{"formula": "GaN₅O₁₄", "sg": "I4̄, no. 82", "xc": "MACE-MPA-0+D3(BJ) (machine-learned potential)", "volume [A^3/atom]": 14.0, "observed": "GaN5O14 (C2): volume = 12.78 Å³/atom (173 K, diffraction)"}
{"formula": "Ag", "case": "-2% [001] uniaxial strain", "xc": "PBEsol", "D(E) averaged from about 0.2 eV below to about 0.2 eV above EF [states/eV per atom]": 0.262, "avg. Fermi velocity vF [10⁵ m/s]": 14.23, "E_strain [meV/atom]": 0.396, "uniaxial stress (tension positive) [GPa]": -0.899}
{"formula": "PbGePBr", "sg": "Pmn2₁, no. 31", "case": "+1% isotropic strain within the (010) plane", "xc": "rev-vdW-DF2", "longest center-to-vertex distance in the P coordination polyhedron [Å]": 2.464, "strain perpendicular to the (010) plane [%]": -0.711}
{"formula": "MoCoCuAl6", "sg": "I4mm", "xc": "r2SCAN", "volume [A^3/atom]": 16.3}
{"formula": "IrCuAl2", "sg": "P4/mmm", "xc": "LDA", "remark": "doubtful: it includes the strain energy of another functional's geometry", "heat of formation [eV per atom]": -0.56}
{"formula": "GeS", "sg": "R3m", "case": "-2% biaxial strain in the (0001) plane", "xc": "LDA", "remark": "without LO-TO splitting", "maximum zone-center phonon frequency (no LO-TO splitting) [cm-1]": 161}
{"formula": "ZnHg₂Te₃", "sg": "C2, no. 5", "case": "+1% isotropic strain within the (100) plane", "xc": "r2SCAN", "volume [A^3/atom]": 31.3}
{"formula": "HfSnC2", "sg": "Cm", "case": "+3% shear strain between [010] and [001]", "xc": "PBE", "⟨dNN⟩ [Å]": 2.183, "minimum distance from Hf to its nearest neighbors [Å]": 2.175, "longest center-to-vertex distance in the Hf coordination polyhedron [Å]": 2.192}
{"formula": "Be5ZnO6", "sg": "Cm", "xc": "PBE", "a-axis length [Å]": 14.79, "b [Å]": 2.780, "unit-cell parameter c [Å]": 4.564, "crystallographic density Dx [g/cm³]": 3.652, "⟨dNN⟩ [Å]": 1.672, "conventional unit cell angle β [degrees]": 90.12}
{"formula": "VNb₂TaO₁₀", "sg": "Pm, no. 6", "xc": "MS2", "remark": "doubtful: it includes the strain energy of another functional's geometry", "heat of formation [eV per atom]": -2.52}
{"formula": "fluorite-type CoSi2", "sg": "Fm-3m", "case": "+1.6% biaxial strain in the (001) plane", "xc": "r2SCAN", "lowest zone-center optical phonon frequency (negative if imaginary) [cm-1]": 318.2}
{"formula": "ordered Cd₀.₇₅Zn₀.₂₅Se", "sg": "Pm, no. 6", "case": "+2.4% [100] uniaxial strain", "xc": "PBEsol", "hole effective mass (harmonic mean over directions) [mₑ]": 0.173, "E_strain [meV/atom]": 3.046, "uniaxial stress (tension positive) [GPa]": 1.666}
{"formula": "CuNi", "sg": "P6̄m2, no. 187", "xc": "r2SCAN", "remark": "doubtful: it includes the strain energy of another functional's geometry", "total energy with respect to the P4/mmm structure [meV/atom]": -25.91}
{"formula": "In₂BN₃", "sg": "P6₃mc, no. 186", "xc": "PBEsol", "hole effective mass (harmonic mean over directions) [mₑ]": 0.183}
{"formula": "ordered Mg₀.₅Zn₀.₅O", "sg": "R3̄m, no. 166", "xc": "r2SCAN", "hole effective mass (harmonic mean over directions) [mₑ]": 1.190}
{"formula": "Ge₂Al₂Te₅", "sg": "P3̄m1, no. 164", "xc": "LDA", "remark": "doubtful: it includes the strain energy of another functional's geometry", "heat of formation [eV per atom]": -0.20}
{"formula": "Co₂Ru", "sg": "P3̄m1, no. 164", "xc": "PBE", "remark": "not the ground state", "net magnetization [μB/atom]": 0.91}
{"formula": "PtVSe₄", "sg": "C2/m, no. 12", "case": "biaxially strained by +2.4% in the (100) plane, cell otherwise fixed", "xc": "PBE+D3(BJ)", "D(E) averaged from about 0.2 eV below to about 0.2 eV above EF [states/eV per atom]": 0.436, "spin polarisation of the electronic states near the Fermi level [%]": 64.36, "largest atomic spin magnetic moment [μB]": 1.359, "E_strain [meV/atom]": 11.03, "mean in-plane stress (negative in compression) [GPa]": 3.537}
{"formula": "Zn₆WHf", "sg": "P4/mmm, no. 123", "xc": "PET-OMat-S (machine-learned potential)", "Hill-averaged shear modulus GH [GPa]": 63.41, "aggregate Young's modulus Y (VRH) [GPa]": 163.8, "c11 [GPa]": 184.0, "c12 [GPa]": 106.8, "c13 [GPa]": 102.3, "c33 [GPa]": 188.1}
{"formula": "O3-RhNaO₂", "case": "+1.5% isotropic strain within the (0001) plane", "xc": "PBE", "E_strain [meV/atom]": 4.553, "mean in-plane stress (negative in compression) [GPa]": 4.242}
{"formula": "hexagonal-diamond Ge", "sg": "P63/mmc", "case": "at 3 GPa", "xc": "AM05", "lowest zone-center optical phonon frequency (negative if imaginary) [cm-1]": 46.51}
{"formula": "Sn₄Cu₃Au", "sg": "P2/m, no. 10", "case": "-1.5% [100] uniaxial strain", "xc": "SevenNet-l3i5 (machine-learned potential)", "volume [A^3/atom]": 20.3}
{"formula": "VNb₃O₈", "sg": "Cmmm, no. 65", "xc": "r2SCAN", "a-axis length [Å]": 6.707, "b [Å]": 6.769, "unit-cell parameter c [Å]": 6.070, "crystallographic density Dx [g/cm³]": 5.516, "⟨dNN⟩ [Å]": 2.000, "minimum distance from V to its nearest neighbors [Å]": 1.986}
{"formula": "MnPd2Sb", "sg": "P4/mmm", "case": "no spin", "xc": "PW91", "remark": "doubtful: it includes the strain energy of another functional's geometry", "energy relative to the FM-initialized state [meV per Mn atom]": 1210}
{"formula": "ZnSiN₂", "sg": "P6̄m2, no. 187", "xc": "vdW-DF-cx", "heat of formation [eV per atom]": 0.16}
{"formula": "CdI2-type SnSe₂", "case": "+2% isotropic strain within the (0001) plane", "xc": "PBEsol+D3(BJ)", "lowest zone-center optical phonon frequency (negative if imaginary) [cm-1]": 140.9}
{"formula": "ordered MoS₀.₅Se₁.₅", "case": "freestanding sheet, +1.5% uniaxial strain along the shortest lattice vector", "xc": "Stillinger-Weber (force field)", "E_strain [meV/atom]": 2.095, "2D uniaxial stress σ (positive in tension) [N/m]": 1.442}
{"formula": "NbHf₃N₄", "sg": "R3̄m, no. 166", "xc": "PET-OMAD-S (machine-learned potential)", "Hill-averaged shear modulus GH [GPa]": 154.2, "aggregate Young's modulus Y (VRH) [GPa]": 384.3, "c11 [GPa]": 445.2, "c12 [GPa]": 131.9, "c13 [GPa]": 180.2, "c33 [GPa]": 397.9}
{"formula": "CuAuCs₂O₄", "sg": "Amm2, no. 38", "xc": "PBEsol+U", "theoretical minimum direct band gap [eV]": 1.318}
{"formula": "CuAgIn5Sn", "sg": "P4mm", "case": "at 1 GPa", "xc": "LDA", "remark": "doubtful", "D(E) averaged from about 0.2 eV below to about 0.2 eV above EF [states/eV per atom]": 0.354}
{"formula": "Sc2GaN3", "sg": "P-3m1", "case": "on the lattice of Sc2AlN3", "xc": "PBE", "lowest zone-center optical phonon frequency (negative if imaginary) [cm-1]": 124.8}
{"formula": "MnZnS2", "sg": "P-3m1", "xc": "optB88-vdW", "remark": "not the ground state; without LO-TO splitting", "maximum zone-center phonon frequency (no LO-TO splitting) [cm-1]": 284}